First-principles data

Formula & Space group & Case & Theory & Remark & Top optical phonon [cm⁻¹] & measured \\
\hline
SrTiO3 & Pm-3m & at 20 GPa & rigid-ion Morse (force field) & without LO-TO splitting & 800 & SrTiO3 (cubic perovskite, Pm-3m) at ambient pressure: highest zone-centre phonon = 546.1 cm⁻¹ (single crystal, 300 K, FTIR reflectivity) \\
rhombohedral SrCdF$_4$ & R$\bar{3}$m & - & GGA-PBEsol & without LO-TO splitting & 331 & - \\
AlBAs2 & - & sheet & PET-OMat-S (machine-learned potential) & without LO-TO splitting & 748 & - \\
hexagonal ScAlCO & P6$_3$mc & - & MACE-MPA-0 (machine-learned potential) & without LO-TO splitting & 672 & - \\
θ-tantalum nitride & P$\bar{6}$m2 & biaxial ε$_∥$ = -2.4%, (0001) plane & GGA-PBE & without LO-TO splitting & 552 & - \\
In2GaAlSb4 & Pm & - & optB88-vdW & without LO-TO splitting & 289 & - \\
tetragonal CdHgTe$_2$ & P$\bar{4}$m2 & - & GGA-PBE & without LO-TO splitting & 148 & - \\
WZ gallium arsenide & - & +2% biaxial strain parallel to (10$\bar{1}$0), zero out-of-plane strain & GFN1-xTB (tight binding) & without LO-TO splitting & 205 & GaAs (P63mc): highest zone-centre phonon = 267 cm⁻¹ (nanostructure, Raman scattering at room temperature) \\